Simulation summary

Compound	Symmetry	Case	Functional	Remark	Result	experimental value
Co2Cu2Al(001)	#139	21.3-Å-thick slab	BEEF-vdW	-	electronic density of states near the Fermi level (within about 0.2 eV) 1.026 states/eV per atom; spin polarization near EF -64.34 %; maximum local spin moment 0.814 μ_B	-
BaPdP	#198	neutral C at an interstitial site (C_i), pure-element reservoirs, 24-atom supercell	DFT (r2SCAN)	-	E_f 2.59 eV	-
CsGaS3	#14	Sn dopant on a Ga site (Sn_Ga), site fraction 1/8	DFT-PBEsol	-	calculated largest energy gap near the Fermi level 1.047 eV; calculated occupied-unoccupied gap 0.272 eV	CsGaS3 (P21/c): optical gap = 2.78 eV (at an unstated temperature, by diffuse reflectance spectroscopy, on a powder)
Nb6WIr	Amm2	-	PET-OMat-S (machine-learned potential)	-	heat of formation -0.19 eV per atom	-
AgAuCuGa2	#42	-	DFT-PBEsol	doubtful: it relaxed to a cell whose proportions differ from the given one's by over 8%	bulk modulus B0 115 GPa	-
AgAlSiO4	#82	Ga dopant on a Si site (Ga_Si), site fraction 1/5	DFT (r2SCAN)	-	a 4.984 Å; c lattice constant 7.653 Å; mean distance between the dopant and its 4 nearest neighbours 1.831 Å; ΔV/V (per-atom volumes) 0.147 %	-
TiTa(001)	#129	6.4-Å-thick slab	DFT-PBEsol	-	specific surface energy 1.65 J/m²	-
CuGaBr4	#82	Te dopant on a Br site (Te_Br), site fraction 1/20	hybrid DFT (HSE06)	doubtful: the result may have an error that comes from the set-up or the analysis	maximum local spin moment 0.374 μ_B	-
ordered In0.5Ga0.125Al0.375N	#6	neutral Ga on the In site (Ga_In) (site 4 of 4), calculated in a cell of 32 atoms	hybrid DFT (HSE06)	-	calculated largest energy gap near the Fermi level 2.188 eV; calculated occupied-unoccupied gap 2.188 eV	-
In2AlAs3(10-10)	#164	16.9-Å-thick slab	DFT (r2SCAN)	-	WF 4.56 eV	-
Fe2GeO5	Cmcm	(001) surface, 9.4 Å film	DFT (r2SCAN)	-	magnetization M 1.01 μ_B/atom	-
As2Se3	#164	-	MS1	-	electron band mass 0.14 mₑ	As2Se3 (phase not stated): electron mass = 0.36 m_e
La4CuZn(110)	#123	7.9-Å-thick slab	r2SCAN+SOC	-	WF 2.76 eV	-
Sc2In2GaN5	Immm	-	hybrid DFT (HSE06)	-	atomic volume 11.4 Å^3/atom	-
Y3Sc4N7	#71	neutral N-site vacancy (V_N) (site 2 of 4), pure-element reservoirs, 28-atom supercell	DFT-PBEsol	-	E_f 3.31 eV	-
Ti2NbPd	#123	-	hybrid DFT (HSE06)	-	electronic density of states near the Fermi level (within about 0.2 eV) 0.651 states/eV per atom; mean Fermi velocity ⟨vF⟩ 5.136 10⁵ m/s	-
W2ReMoSn2	#63	-	SevenNet-l3i5 (machine-learned potential)	-	atomic volume 19.4 Å^3/atom	-
K2AuBr4	#123	Ca dopant on a K site (Ca_K), site fraction 1/8	r2SCAN+D4	-	electronic density of states near the Fermi level (within about 0.4 eV) 0.273 states/eV per atom	-
PbCd2SeTe2	Cm	-	HSE12s	-	calculated minimum direct band gap 2.169 eV	-
HfZrN2	P63/mmc	(11-20) surface, 7.9 Å film	DFT (r2SCAN)	-	electronic density of states near the Fermi level (within about 0.2 eV) 0.324 states/eV per atom	-
La2ZnSi(010)	#11	8.2-Å-thick slab	DFT-PBEsol	-	WF 2.74 eV	-
CuAl7	#123	neutral Cu on the Al site (Cu_Al) (site 4 of 4), calculated in a cell of 32 atoms	rev-vdW-DF2	-	electronic density of states near the Fermi level (within about 0.4 eV) 0.361 states/eV per atom	-
YScInN3	#129	-	MS0	-	calculated bandgap energy 1.10 eV	-
Tl2HgGeTe4(001)	#121	10.5-Å-thick slab	DFT (LDA)	-	WF 4.99 eV	-